Calculated properties

Calculations on Al1 In1 N4 Sc2 in P2/m with r²SCAN yield an average volume per atom of 11.0 Å³/atom.

With HSE12s, we obtain for MgYAg2 in P4/mmm an average volume per atom of 21.7 Å³/atom.

With MS2, we obtain for shandite-type Rh3In2S2 an average volume per atom of 17.5 Å³/atom.

With PBEsol, we obtain for Ba2SeH2 in P-3m1 an average volume per atom of 26.2 Å³/atom.

Calculations on Cr1 F6 Tl2 in P-3m1 with PBEsol yield an average volume per atom of 15.5 Å³/atom.

Calculations on PdNiSn4 in P4/mmm with r²SCAN yield an average volume per atom of 21.4 Å³/atom.

With vdW-DF2, we obtain for N4 P1 Sc4 Ta1 in Immm an average volume per atom of 13.2 Å³/atom.

Calculations on Al1 Ba1 Nb1 O5 in C2/c with HSE06 yield an average volume per atom of 14.0 Å³/atom.

With HSEsol, we obtain for As1 P2 Sc4 Se1 in P4/mmm an average volume per atom of 18.9 Å³/atom.

With r²SCAN, we obtain for Cu1 Nb12 Pb3 in Fm-3 an average volume per atom of 18.6 Å³/atom.

With r²SCAN, we obtain for Fe1 Ni3 in P4/mmm an average volume per atom of 10.8 Å³/atom. As measured, Fe1 Ni3 (Pm-3m) has a volume of 11.14 Å³/atom (diffraction).

Calculations on Ga3 Pd2 Sc6 Sn1 in I4mm with HSE06 yield an average volume per atom of 19.3 Å³/atom.

With r²SCAN, we obtain for Lu2Zr2O7 pyrochlore an average volume per atom of 12.8 Å³/atom.

Calculations on La6SbAs5 in C2/m with PET-OMAD-S (machine-learned potential) yield an average volume per atom of 29.8 Å³/atom.

Calculations on Pb8 Ru1 in P-62m with vdW-DF2 yield an average volume per atom of 33.2 Å³/atom.

With SevenNet-l3i5 (machine-learned potential), we obtain for Al1 Mo1 N2 in P3m1 an average volume per atom of 11.5 Å³/atom.

With r²SCAN, we obtain for As2 Ga5 P3 in Cm an average volume per atom of 21.2 Å³/atom.

With PET-OMat-S (machine-learned potential), we obtain for MoRu2Co in Pmm2 an average volume per atom of 13.4 Å³/atom.

Calculations on Ba1 Cs1 F1 Te1 in P4/nmm with HSE06 yield an average volume per atom of 34.5 Å³/atom.

With PBEsol, we obtain for BaCuAs in P-6m2 an average volume per atom of 24.1 Å³/atom.

With PET-MAD-S 1.6 (machine-learned potential), we obtain for C3 Y2 Zr1 in C2/m an average volume per atom of 15.4 Å³/atom.

With r²SCAN, we obtain for Hg2Zn3Se2STe2 in Cm an average volume per atom of 26.8 Å³/atom.

With EAM (force field), we obtain for Pt1 W1 in Pmma an average volume per atom of 16.8 Å³/atom.

With r²SCAN, we obtain for Zn6Hg2S6TeSe in Imm2 an average volume per atom of 22.5 Å³/atom.